DFT results

* ScInAlN₃ (P3m1), +1% equibiaxial strain in (0001): GW (G0W0 from PBE) computed band-gap energy 2.80 eV
* NaSbSeTe (R3m): HSE06@PBE computed band-gap energy 1.35 eV
* Y2InGaO6 (P-6m2), +1% uniaxial strain along [11-20]: PBE0@PBE computed band-gap energy 4.66 eV
* YNbO4 (P-4m2), at 16 GPa: mBJ computed band-gap energy 2.66 eV [measured: YNbO4 (C2/c) at ambient pressure: band gap 4.1 eV]
* Pd₃HgCd₃Sn (Pm), -1% equibiaxial strain in (100): PBE computed band-gap energy 0.00 eV
* MgZn₂O₃ (R3), at 15 GPa: HSE06@PBE computed band-gap energy 3.63 eV [measured: MgZn2O3 (alloy, P63mc): band gap 3.99 eV (film, optical transmission)]
* Cs₂LiVO₄ (Cmc2₁): PBE0 computed band-gap energy 6.33 eV [measured: optical gap 3.7 eV (at an unstated temperature, by diffuse reflectance, on a polycrystalline sample)]
* WSTe (Pm): GW (G0W0 from PBE) computed band-gap energy 0.97 eV
* berthierite (FeSb₂S₄), +2.4% (001) biaxial strain, out-of-plane dimension fixed: LDA (remark: doubtful: the gap is so narrow that the bands may be crossed or inverted) computed band-gap energy 0.14 eV
* hexagonal gallium nitride, +3.6% (0001) biaxial strain, out-of-plane dimension fixed: HSE06@PBE computed band-gap energy 2.30 eV [measured: unstrained GaN (wurtzite, P63mc): band gap 3.3 eV]
* In₅AlN₆ (R3): WC computed band-gap energy 0.22 eV
* PdMnSb (I-4m2): LAK (remark: not the ground state) computed band-gap energy 0.00 eV
* GeSi₃C₄ (P3m1), -1.5% equibiaxial strain in (0001): PBE computed band-gap energy 1.88 eV
* wurtzite InN (P63mc): PBE0 computed band-gap energy 1.23 eV [measured: band gap 0.7 eV (approximate)]
* PbBF₄I (F-43m): revPBE computed band-gap energy 2.51 eV
* zinc-blende gallium antimonide (F-43m): PBEsol+D3 (remark: doubtful: the gap is so narrow that the bands may be crossed or inverted) computed band-gap energy 0.09 eV [measured: band gap 0.67 eV (direct)]